{"formula": "cubic zirconium mononitride", "sg": "Fm-3m", "case": "external pressure of 9 GPa", "xc": "GGA-PBEsol", "mean atomic volume [Å³/atom]": 11.4, "observed": "ZrN (Fm-3m) at ambient pressure: volume 11.99 Å³/atom (diffraction)"}
{"formula": "rhombohedral CaZnO2", "sg": "R-3m", "case": "R3m ordering, 50% unlike pairs", "xc": "GGA-PBEsol", "mean atomic volume [Å³/atom]": 11.4}
{"formula": "monoclinic ordered GeSe0.375Te0.625", "sg": "Cm", "case": "(001) plane strained biaxially by +1.5%", "xc": "GGA-PBEsol", "mean atomic volume [Å³/atom]": 24.8}
{"formula": "tetragonal In2CuO4", "sg": "I4/mmm", "xc": "GGA-PBEsol", "mean atomic volume [Å³/atom]": 11.5, "observed": "volume 13.51 Å³/atom (diffraction)"}
{"formula": "trigonal Ga2AlN3", "sg": "P3m1", "case": "(10-10) plane strained biaxially by -1.6%", "xc": "PET-MAD-S 1.6 (machine-learned potential)", "mean atomic volume [Å³/atom]": 10.8}
{"formula": "NbSi", "sg": "Cmmm", "xc": "LAK", "mean atomic volume [Å³/atom]": 16.1}
{"formula": "Ni", "sg": "Fm-3m", "xc": "GGA-PBE", "mean atomic volume [Å³/atom]": 10.9, "observed": "volume 10.94 Å³/atom (diffraction)"}
{"formula": "monoclinic YScSi2O7", "sg": "C2", "xc": "LDA", "mean atomic volume [Å³/atom]": 11.7}
{"formula": "hexagonal MgY", "sg": "P-6m2", "xc": "GGA-PBEsol", "mean atomic volume [Å³/atom]": 27.3, "observed": "MgY (Pm-3m): volume 27.20 Å³/atom (diffraction)"}
{"formula": "CoNiF4", "sg": "Cmmm", "xc": "GGA-PBE", "remark": "doubtful: the run may have ended in a false, metastable or unconverged electronic or spin state", "mean atomic volume [Å³/atom]": 11.7}
{"formula": "TlInAsBr", "sg": "Fmmm", "xc": "LDA", "mean atomic volume [Å³/atom]": 27.0}
{"formula": "orthorhombic ZrSi2O6", "sg": "C222", "case": "external pressure of 1.5 GPa", "xc": "r²SCAN", "mean atomic volume [Å³/atom]": 16.8}
{"formula": "monoclinic HfZrTi4N6", "sg": "C2/m", "xc": "SevenNet-0 (machine-learned potential)", "mean atomic volume [Å³/atom]": 10.4}
{"formula": "rhombohedral ordered AlP0.5Sb0.5", "sg": "R3m", "case": "(0001) plane strained biaxially by -0.5%", "xc": "LDA", "mean atomic volume [Å³/atom]": 23.8}
{"formula": "hexagonal Gd3Co2B6", "sg": "P63/m", "xc": "PBE+U", "mean atomic volume [Å³/atom]": 14.2}
{"formula": "FeB-type TiSi", "sg": "Pnma", "case": "-0.5% uniaxial strain along [010]", "xc": "r²SCAN", "mean atomic volume [Å³/atom]": 14.7}
{"formula": "rhombohedral NiCu3", "sg": "R-3m", "xc": "EAM (force field)", "mean atomic volume [Å³/atom]": 11.6}
{"formula": "trigonal Ba2SrTi3O9", "sg": "P-3m1", "case": "-1% uniaxial deformation along [11-20]", "xc": "MACE-MPA-0 (machine-learned potential)", "mean atomic volume [Å³/atom]": 12.8}
{"formula": "BiRuO3", "sg": "R3c", "case": "+3% biaxial strain in the (0001) plane", "xc": "GGA-PBEsol", "mean atomic volume [Å³/atom]": 12.1}
{"formula": "rhombohedral RuNi3Sn4", "sg": "R3", "xc": "RPBE", "mean atomic volume [Å³/atom]": 17.3}
{"formula": "trigonal MgZnPI", "sg": "P3m1", "case": "(0001) plane strained biaxially by -0.8%", "xc": "PET-OMat-S (machine-learned potential)", "mean atomic volume [Å³/atom]": 29.0}
{"formula": "HgZn2SeTe2", "sg": "Imm2", "xc": "PET-MAD-S 1.6+D3(BJ) (machine-learned potential)", "mean atomic volume [Å³/atom]": 28.2}
{"formula": "LaGa2", "sg": "P6/mmm", "xc": "revPBE+D3(BJ)", "mean atomic volume [Å³/atom]": 23.1, "observed": "volume 23.79 Å³/atom (diffraction)"}
{"formula": "hexagonal ordered FeSn0.5Ge0.5", "sg": "P-6m2", "xc": "MACE-MPA-0 (machine-learned potential)", "mean atomic volume [Å³/atom]": 16.2}
{"formula": "hexagonal B2NSb", "sg": "P-6m2", "xc": "rVV10", "mean atomic volume [Å³/atom]": 16.4}
{"formula": "tetragonal ordered Zr0.5Ti0.5O2", "sg": "I-4m2", "xc": "PW91", "mean atomic volume [Å³/atom]": 13.1}
{"formula": "orthorhombic AgCo2Sn", "sg": "Pmm2", "xc": "r²SCAN", "remark": "doubtful", "mean atomic volume [Å³/atom]": 15.3}
{"formula": "rhombohedral HgMgSeTe", "sg": "R3m", "xc": "GGA-PBEsol", "mean atomic volume [Å³/atom]": 24.4}
{"formula": "monoclinic Ta6WGe7", "sg": "C2/m", "xc": "MACE-MPA-0 (machine-learned potential)", "mean atomic volume [Å³/atom]": 17.7}
{"formula": "CdS", "sg": "P63mc", "case": "+0.5% biaxial strain in the (10-10) plane", "xc": "PET-MAD-S 1.6+D3(BJ) (machine-learned potential)", "mean atomic volume [Å³/atom]": 25.1, "observed": "unstrained CdS (F-43m): volume 24.81 Å³/atom (diffraction)"}
{"formula": "Cu7In3", "sg": "C2", "case": "+1% uniaxial strain along [010]", "xc": "GGA-PBE", "mean atomic volume [Å³/atom]": 15.1, "observed": "unstrained Cu7In3 (P-1): volume 14.67 Å³/atom (diffraction)"}
{"formula": "hexagonal ordered Ta0.5Nb0.5N", "sg": "P-6m2", "case": "+3% uniaxial deformation along [11-20]", "xc": "GGA-PBE", "mean atomic volume [Å³/atom]": 11.1}